Computed values

When tetragonal Ba3HfTi2O9 [P4mm, No. 99] (uniaxial strain ∥ [001]: -1%) is calculated with r2SCAN+rVV10 (remark: doubtful), the average volume per atom is 13 A^3/atom.
When tetragonal TaSbO5 [I4mm, No. 107] is calculated with LDA+U, the theoretical E_g is 1.6 eV.
When tetragonal ordered CdS0.5Se0.5 [P4/mmm, No. 123] (uniaxial strain ∥ [001]: +1.6%) is calculated with PBEsol+D3, the theoretical E_g is 0.0 eV.
We ran DFT (LDA) on tetragonal Ir2Pd [I4/mmm, No. 139] (biaxial ε_∥ = -0.8%, (001) plane) and found that its DOS within ~0.2 eV of E_F is 1.244 states/eV per atom and its ⟨v_F⟩ is 4.169 10⁵ m/s.
When Ti2WMoAl12 [P4/mmm] is calculated with PET-OMat-S (machine-learned potential), the K_0 is 119 GPa.
We ran DFT-PBEsol on monoclinic ordered Sc0.5In0.5N [C2/m, No. 12] (under +1.12% shear between [100] and [010]) and found that its E_strain is 0.473 meV/atom and its tangential stress is 1.134 GPa.
We ran DFT-PBE on CuH [P63mc] (+2% biaxial strain in the (10-10) plane) and found that its theoretical E_g is 0.4 eV.
When Be5Fe2Al4 [C2/m] (-2.4% biaxial strain in the (001) plane) is calculated with DFT-PBE, the average volume per atom is 11 A^3/atom.
When PtSb4 [Ccce] is calculated with PET-OMat-S (machine-learned potential), the formation energy from the elements is -0.1 eV per atom.
When monoclinic ordered Hf0.75Zr0.25O2 [C2/c, No. 15] is calculated with SevenNet-l3i5 (machine-learned potential), the formation energy from the elements is -3.5 eV per atom.
When monoclinic Al2BiBr [Cm, No. 8] is calculated with r2SCAN+D3(BJ)-ATM, the directionally averaged hole effective mass (harmonic mean) is 0.351 mₑ.
We ran PET-OMat-S (machine-learned potential) on V5B2Si T2 phase (biaxial ε_∥ = +2%, (001) plane) and found that its E_strain is 13.17 meV/atom and its mean in-plane stress (negative in compression) is 9.155 GPa.
When orthorhombic TaIr3O8 [Cmmm, No. 65] (uniaxial strain ∥ [001]: -2.25%) is calculated with DFT-PBE, the E_strain is 5.522 meV/atom and the uniaxial tensile stress (negative in compression) is -6.662 GPa.
When hexagonal Cs2Cd2Cl3Br3 [P-6m2, No. 187] is calculated with PET-OMAD-S (machine-learned potential), the formation energy from the elements is -1.5 eV per atom.
We ran DFT-PBE on cubic CoW3 [Fm-3m, No. 225] and found that its DOS within ~0.2 eV of E_F is 0.988 states/eV per atom, its ⟨v_F⟩ is 2.661 10⁵ m/s, its degree of spin polarisation around E_F is -15.82 % and its largest single-site spin moment (m_max) is 1.091 μ_B.
When PbSb2O6-type SrSb2O6 (biaxial ε_∥ = -1.5%, (0001) plane) is calculated with HSE06@PBE, the theoretical E_g is 4.8 eV. In experiments on unstrained SrSb2O6 (P-31m), the band gap is 5.0 eV (powder, optical).
We ran PET-OMat-S (machine-learned potential) on CuAu-ordered In0.5Al0.5As and found that its average volume per atom is 26 A^3/atom.
When hexagonal PdRuSi [P-62m, No. 189] (biaxial ε_∥ = +1%, (0001) plane) is calculated with MACE-MPA-0 (machine-learned potential), the average volume per atom is 14 A^3/atom.
When hexagonal Gd2O3 is calculated with LDA (VWN), the largest single-site spin moment (m_max) is 6.899 μ_B.
We ran DFT-HSE06 on a 2D sheet of BiSbSeTe2 (remark: doubtful) and found that its ionization potential (IP) is 5.5 eV.
We ran BLYP on Sr3PbF8 [Pm-3m] and found that its formation energy from the elements is -3.7 eV per atom.
We ran DFT-PBE on rhombohedral Sb2Se2Te [R-3m, No. 166] (remark: doubtful: the gap is so narrow that the bands may be crossed or inverted) and found that its theoretical lowest direct bandgap is 0.136 eV.
We ran GW (G₀W₀@PBE) on MgScGaSnN4 [Pm] and found that its theoretical E_g is 2.2 eV.
When a 2D sheet of HfZrS2Se2 (under an in-plane biaxial strain of -1%) is calculated with DFT-PBEsol, the ionization potential (IP) is 5.7 eV.